Calculated properties

[r2SCAN] MnHfSb2 (space group No. 164): density of states within about 0.4 eV of the Fermi level = 0.377 states/eV per atom, spin polarisation near the Fermi level = 0.14 %, largest spin moment on one atom = 4.148 μB
[r2SCAN] Cd4HgZnTe6 (space group No. 156): lowest optical phonon at the zone centre (negative if imaginary) = 16.95 cm⁻¹
[BLYP+D3] B1 calcium oxide, under biaxial strain of +2% in the (110) plane: volume = 14.2 Å³ per atom [experimental value: unstrained CaO (Fm-3m): volume = 13.92 Å³/atom (298 K, diffraction)]
[r2SCAN] Cs2SrZnBi2 (space group No. 115): formation energy = -0.60 eV per atom
[PBEsol] Cu2CdPbS2Se2 (space group Fmm2): lowest optical phonon at the zone centre (negative if imaginary) = 52.25 cm⁻¹, mean lattice thermal conductivity at 300 K = 4.907 W/(m K), mean lattice thermal conductivity at 300 K with a single isotope of each element = 4.954 W/(m K)
[PBEsol] potassium niobate (space group No. 99) (remark: without LO-TO splitting): highest zone-center phonon frequency = 584 cm⁻¹ [experimental value: KNbO3 (orthorhombic perovskite, Amm2): highest zone-centre phonon = 600 cm⁻¹ (ceramic, 300 K, Raman)]
[LDA] CV2 (space group No. 164), under uniaxial strain of +2.4% in the [11-20] direction (remark: doubtful: the cells may differ in a second way, such as a distortion that only some of them made, so their differences needn't come from the stated change; without LO-TO splitting): highest zone-center phonon frequency = 764 cm⁻¹
[HSE06] SrCa2SSe2 (space group Immm), -1.2% biaxial strain in the (001) plane: computed smallest direct gap = 3.600 eV, energy relative to the unstrained cell = 2.589 meV/atom, mean in-plane stress, positive in tension = -1.322 GPa
[PBEsol] CsRbPdH4 (space group No. 47) (remark: doubtful): hole mass (harmonic mean over directions) = 0.732 m_e
[r2SCAN] Sc3In3GaN7 (space group No. 160), under biaxial strain of -0.5% in the (0001) plane: volume = 11.5 Å³ per atom
[PBEsol] AsPO4 (space group No. 63): static dielectric constant = 47.1
[HSE06] SrZn2GeSi (space group No. 107): density of states within about 0.2 eV of the Fermi level = 0.145 states/eV per atom